First-principles data

Within rev-vdW-DF2, HgS [Pnma, no. 62] is found to have a volume per atom of 24.8 Å³ per atom. Experimentally, HgS (F-43m) has a volume of 25.05 Å³/atom (diffraction).
Fe14CoNi [I4/mmm, no. 139] was studied in MEAM (force field), where its volume per atom equals 11.7 Å³ per atom.
Y4PbPTe2 [Imma, no. 74] was studied in HSE, where its volume per atom equals 28.1 Å³ per atom.
Within HSE, Ca6Cr2O [Fm-3m, no. 225] (remark: not the ground state) is found to have a volume per atom of 29.0 Å³ per atom.
Fe3Ir3Co8 [Cmmm] (+3% uniaxial strain along [010]) was studied in MACE-MPA-0 (machine-learned potential), where its volume per atom equals 12.2 Å³ per atom.
In4GaB2P7 [Imm2, no. 44] was studied in GGA-PBEsol, where its volume per atom equals 19.9 Å³ per atom.
Within PET-OMat-S (machine-learned potential), PtFe6Ni7 [P4/mmm, no. 123] is found to have a volume per atom of 11.6 Å³ per atom.
Within OFR2, Nb2SiC [P63/mmc, no. 194] (-1% biaxial strain in the (0001) plane) is found to have a volume per atom of 13.6 Å³ per atom.
Within r²SCAN+rVV10, LaCoPtSi2 [P4/nmm] is found to have a volume per atom of 17.1 Å³ per atom.
Within GGA-PBEsol, AuAg2Te2 [C2/m] (+2.4% biaxial strain in the (010) plane) is found to have a volume per atom of 23.9 Å³ per atom.
Within DFT-LDA, RuCo3Al4 [P4/mmm, no. 123] is found to have a volume per atom of 11.5 Å³ per atom.
Within r²SCAN+rVV10, ZrMo2O8 [P-3m1] (at 3 GPa) is found to have a volume per atom of 13.0 Å³ per atom. In experiments on ZrMo2O8 (C2/c) at ambient pressure, the volume is 13.00 Å³/atom (diffraction).
LiRuBi2O6 [R3] was studied in SevenNet-l3i5 (machine-learned potential) (remark: not the ground state), where its volume per atom equals 13.2 Å³ per atom.
Within HSE, BaAg2GeSSe3 [P1, no. 1] is found to have a volume per atom of 26.4 Å³ per atom.
Within r²SCAN, TiIrCoCu [F-43m, no. 216] is found to have a volume per atom of 13.2 Å³ per atom.
Within GGA-PBEsol, La8Cu2Ag [C2/m] (-0.8% biaxial strain in the (010) plane) is found to have a volume per atom of 28.5 Å³ per atom.
Cs2CaZn2S4 [C2/m, no. 12] was studied in r²SCAN+D3(BJ)-ATM, where its volume per atom equals 26.2 Å³ per atom.
Pb2SnZr3O9 [Cmmm] was studied in MACE-MPA-0 (machine-learned potential), where its volume per atom equals 14.9 Å³ per atom.
Zr2WTi2C5 [R-3m, no. 166] was studied in GGA-PBEsol, where its volume per atom equals 11.0 Å³ per atom.
SrGeOSe2 [P212121, no. 19] was studied in MACE-MPA-0 (machine-learned potential), where its volume per atom equals 25.1 Å³ per atom.
Sc5RhPd4 [P4/mmm, no. 123] (-2% biaxial strain in the (100) plane) was studied in r²SCAN, where its volume per atom equals 17.4 Å³ per atom.
Within GGA-PBEsol, Au3Ag2Zn [Cmmm, no. 65] (-1.5% uniaxial strain along [100]) is found to have a volume per atom of 16.3 Å³ per atom.
HfGeO4 [Cmmm] (-2.4% biaxial strain in the (100) plane) was studied in r²SCAN, where its volume per atom equals 10.5 Å³ per atom. Experimentally, unstrained HfGeO4 (I41/a) has a volume of 10.34 Å³/atom (diffraction).
PbSb2O6 [P-31m, no. 162] (-1.5% biaxial strain in the (0001) plane) was studied in MACE-MPA-0 (machine-learned potential), where its volume per atom equals 15.0 Å³ per atom. Experimentally, unstrained PbSb2O6 (P-31m) has a volume of 14.49 Å³/atom (diffraction).
BaLa2MgS5 [I4/mcm, no. 140] (+2% uniaxial strain along [110]) was studied in PET-OMAD-S (machine-learned potential), where its volume per atom equals 24.3 Å³ per atom.
Kr [Fm-3m, no. 225] was studied in HSE06+D3, where its volume per atom equals 55.9 Å³ per atom.
Bi2TeO6 [Cmce, no. 64] (+2% uniaxial strain along [010]) was studied in r²SCAN, where its volume per atom equals 13.6 Å³ per atom.
Hg3Zn3S4Se2 [P3m1, no. 156] (-0.75% uniaxial strain along [11-20]) was studied in GGA-PBEsol, where its volume per atom equals 23.2 Å³ per atom.
Within r²SCAN, Cu4Al [P213, no. 198] (+1% biaxial strain in the (110) plane) is found to have a volume per atom of 12.3 Å³ per atom.
Within r²SCAN, NbV2As [Cmcm] is found to have a volume per atom of 15.0 Å³ per atom.
Within GGA-PBEsol, Ta4IrCu3 [Pmmm] (+2.25% uniaxial strain along [010]) is found to have a volume per atom of 14.9 Å³ per atom.
Within rVV10, C10H8Br2Cl2N2Pt [P-1] (at 4 GPa) is found to have a volume per atom of 11.1 Å³ per atom. Experiment gives C10H8Br2Cl2N2Pt (P-1) at ambient pressure a volume of 13.07 Å³/atom (150 K, diffraction).